Simulation summary

GW (G0W0@PBE) gives B3 beryllium selenide (uniaxially strained by -1.2% along [110]) a calculated smallest direct gap of 5.791 eV. Experiment gives unstrained BeSe (zincblende, F-43m) a smallest direct gap of 5.5 eV (direct gap at zone centre).

DFT (PBEsol) gives stishovite (silicon dioxide) (uniaxially strained by -1.2% along [110]) a mean transverse strain of 0.128 %.

DFT (PBEsol) gives TiTaRu2 (P4/mmm) a bulk modulus of 252 GPa.

DFT (PBEsol) gives tetragonal yttrium nickel borocarbide (I4/mmm, No. 139) a density of states within about 0.2 eV of the Fermi level of 0.478 states/eV per atom, a Drude plasma energy (mean over directions) of 4.590 eV, a Drude plasma energy (in the basal plane) of 4.773 eV, a Drude plasma energy (along c) of 4.199 eV, a resistivity times mean free path, ρλ (mean over directions) of 10.03 10⁻¹⁶ Ω m² and a resistivity times mean free path, ρλ (in the basal plane) of 9.248 10⁻¹⁶ Ω m². Experiment gives it a plasma energy of 4.25 eV (by reflectance and electron energy loss).

DFT (LDA) gives zinc-blende ZnTe a calculated smallest direct gap of 1.289 eV. In the lab, it shows a band gap of 2.26 eV (cubic, 300 K).

PET-OMat-S (machine-learned potential) gives calcium acetylide-I (uniaxially strained by +3% along [110]) a volume of 16.4 Å³/atom. In the lab, unstrained CaC2 (P-1) shows a volume of 16.32 Å³/atom (diffraction).

DFT (PBEsol) predicts that rhombohedral ordered Sc0.5Al0.5N (R-3m, No. 166) (-1.6% (0001) biaxial strain) has a lattice constant a of 2.985 Å, a lattice constant c of 14.79 Å, a density of 4.366 g/cm³, a mean distance to the nearest neighbour of 2.091 Å, a shortest distance from Sc to its first shell of neighbours of 2.178 Å and a longest distance from Sc to its first shell of neighbours of 2.178 Å.

DFT (PBEsol) gives 3C-silicon carbide (at 5 gigapascals) a shear modulus (Hill average) of 191.9 GPa, a Young's modulus (Hill average) of 454.7 GPa, an elastic constant C11 of 409.1 GPa, an elastic constant C12 of 155.6 GPa and an elastic constant C44 of 253.5 GPa. In experiments on SiC (3C, F-43m) at ambient pressure, the C11 is 399 GPa (Brillouin spectroscopy). In experiments on SiC (F-43m) at ambient pressure, the C12 is 132 GPa (give or take 10). In experiments on SiC (zinc blende (3C, beta), F-43m) at ambient pressure, the C44 is 256 GPa (quoted earlier experiment). In experiments on SiC (β, F-43m) at ambient pressure, the Young's modulus is 400 GPa (ceramic). In experiments on SiC (β, cubic, F-43m) at ambient pressure, the shear modulus is 168.3 GPa.

DFT (LDA) gives CaF2-type platinum dialuminide (at 1.5 gigapascals) a lowest optical phonon at the zone centre (negative if imaginary) of 247.4 cm⁻¹.

DFT (PBEsol) gives tetragonal AlBP2 (P-4m2, No. 115) (uniaxially strained by +2% along [100]) a longitudinal speed of sound in a polycrystal of 8.950 km/s, a transverse speed of sound in a polycrystal of 5.330 km/s and an elastic Debye temperature of 698.9 K.

DFT (PBEsol) predicts that cubic Pt3In (Pm-3m, No. 221) (cell parameters taken from Ag3In) has a bulk modulus of 120 GPa.

DFT (LDA) gives TaP (P-6m2) a volume of 15.1 Å³/atom.

DFT (r2SCAN) gives hexagonal AgScO2 (P6_3/mmc, No. 194) a volume of 13.9 Å³/atom.

PET-OMAD-S (machine-learned potential) gives cubic YAg (Pm-3m, No. 221) a shear modulus (Hill average) of 27.64 GPa, a Young's modulus (Hill average) of 73.00 GPa, an elastic constant C11 of 92.88 GPa, an elastic constant C12 of 55.19 GPa, an elastic constant C44 of 35.73 GPa and a Poisson's ratio (Hill average) of 0.320. In experiments on it, the C11 is 102.4 GPa (300 K, experiment quoted from Morris et al. 2004), the C12 is 54 GPa (300 K, experiment quoted from Morris et al. 2004) and the C44 is 37.2 GPa (300 K, experiment quoted from Morris et al. 2004).

AM05 gives rhombohedral TiNbC (R3m, No. 160) a density of states within about 0.2 eV of the Fermi level of 0.746 states/eV per atom and a mean Fermi velocity of 3.278 10⁵ m/s.

DFT (PBEsol) predicts that rock-salt SrSe (Fm-3m) (-2.4% uniaxial strain along [110], other dimensions held) has a mean distance to the nearest neighbour of 3.061 Å, a shortest distance from Sr to its first shell of neighbours of 3.061 Å and a longest distance from Sr to its first shell of neighbours of 3.098 Å.